When zinc substituting for aluminum in ordered Sc0.5In0.25Al0.25N [Cmmm] (1 of 6 replaced) is calculated with HSE06, the calculated widest gap near the Fermi level is 1.995 eV and the calculated gap between filled and empty levels is 0.000 eV.

We ran HSE06+D3(BJ) on ordered SnPtS2.5Se1.5 [Pm] and found that its calculated widest gap near the Fermi level is 1.331 eV and its calculated gap between filled and empty levels is 1.331 eV.

When the (10-10) surface of MgCdZnSe3 [P63mc] (3.6 Å film) is calculated with PBEsol, the electron affinity is 3.5 eV.

We ran M06-SX on Pb substituting for In in GdInO3 [P63cm] (1 in 6) (remark: doubtful: the run may have ended in a false, metastable or unconverged electronic or spin state) and found that its calculated widest gap near the Fermi level is 1.664 eV, its calculated gap between filled and empty levels is 0.000 eV and its net spin moment of the cell is 41.5 μB.

When the (10-10) surface of RhCu5 [R32] (5.1 Å film) is calculated with HSE12, the calculated band gap is 0.0 eV.

We ran HSE06 on a neutral vacant indium site (site 1 of 3) in PtIn6 [P4/mmm] (calculated in a cell of 28 atoms) and found that its density of states within about 0.4 eV of the Fermi level is 0.409 states/eV per atom.

When a CoNi2Zn(11-20) slab [R-3m] (7.5 Å slab) is calculated with PBEsol, the net moment is 0.7 μB/atom.

We ran PET-MAD-S 1.6 (machine-learned potential) on Y3PdAg2 [P4/mmm] and found that its shear modulus (Hill average) is 27.48 GPa, its Young's modulus (Hill average) is 72.90 GPa, its elastic constant C11 is 103.7 GPa, its elastic constant C12 is 54.59 GPa, its elastic constant C13 is 52.89 GPa and its elastic constant C33 is 101.0 GPa.

When lead metastannate (PbSnO3) [I4/mcm] is calculated with HSE06, the density is 9.238 g/cm³, the mean distance to the nearest neighbour is 2.171 Å, the lattice constant a is 5.707 Å, the lattice constant c is 8.255 Å and the mean distance from Pb to its 8 nearest neighbours is 2.742 Å. As measured, PbSnO3 (phase not stated) has a density of 8.1 g/cm³.

We ran r2SCAN on the (101) surface of Hg2SiTe4 [I-42m] (11.1 Å film) and found that its electron affinity is 4.0 eV.

We ran r²SCAN+D3(BJ)-ATM on Au3In3Sb [R-3] (remark: doubtful: it includes the strain energy of another functional's geometry) and found that its energy of formation is -0.1 eV/atom.

When Sn substituting for Sb (4-fold site) in Ru9Zn7Sb8 [Fm-3m] (1 in 8) is calculated with r2SCAN, the substitution energy is 0.5 eV.

When a TiV2NiSi2(11-20) slab [R-3m] (7.4 Å slab) is calculated with HSE06 (remark: doubtful: it includes the strain energy of another functional's geometry), the surface energy is 1.4 J/m2.

When the (0 1 0) facet of scandium niobate (ScNbO4) [C2/c] (10.5 Å slab) is calculated with r²SCAN+D3(BJ) (remark: doubtful: the cells may differ in a second way, such as a distortion that only some of them made, so their differences needn't come from the stated change), the calculated smallest direct gap is 3.868 eV. In the lab, bulk ScNbO4 (monoclinic wolframite-type, P2/c) shows a band gap of 4.8 eV (powder, UV-vis diffuse reflectance).

We ran LDA on the (110) surface of MgCo3Al2 [P4/mmm] (6.1 Å film) and found that its work function is 4.5 eV.

When a neutral vacant scandium site in ScHfTaO6 [P4_2nm] (calculated in a cell of 36 atoms) is calculated with r2SCAN, the net spin moment of the cell is 2.922 μB and the largest spin moment on one atom is 0.540 μB.

When a neutral beryllium self-interstitial in ordered BeSe0.5Te0.5 [P-4m2] (pure-element reservoirs, 32-atom supercell) is calculated with PBEsol, the defect formation energy is 3.9 eV.

We ran HSE06 on a neutral vacant oxygen site (next to 2 Fe) in Ba3Fe2PbO9 [P-3m1] (pure-element reservoirs, 30-atom supercell) (remark: doubtful: it includes the strain energy of another functional's geometry) and found that its defect formation energy is -0.3 eV.

When a neutral silver-on-yttrium antisite in YScAgCu [P4mm] (pure-element reservoirs, 32-atom supercell) is calculated with optB86b-vdW (remark: doubtful: it includes the strain energy of another functional's geometry), the defect formation energy is 0.7 eV.

When tin substituting for antimony in Sr3Pd4Bi2Sb2 [P-3m1] (25% Sn-doped) is calculated with r2SCAN, the lattice constant a is 4.766 Å, the lattice constant c is 14.52 Å, the mean distance from the doped site to its 10 nearest neighbours is 3.221 Å and the change in volume per atom is 0.970 %.

When the (100) surface of HCdOF [Pmn21] (12.1 Å film) is calculated with HSE12s, the electron affinity is 3.4 eV.

When manganese substituting for iron (site 2 of 4) in Hf3Fe8Sn [Cm] (1 of 24 replaced) is calculated with GAM (remark: doubtful: it includes the strain energy of another functional's geometry), the substitution energy is 0.3 eV.

When a neutral vacant nitrogen site (next to 3 Ge) in ordered Sn0.5Ge2.5N4 [I-4] (pure-element reservoirs, 28-atom supercell) is calculated with N12 (remark: doubtful: it includes the strain energy of another functional's geometry), the defect formation energy is 2.4 eV.

When ordered PbSnSe0.75Te1.25 [Cm] is calculated with PET-OMat-S (machine-learned potential), the energy of formation is -0.4 eV/atom.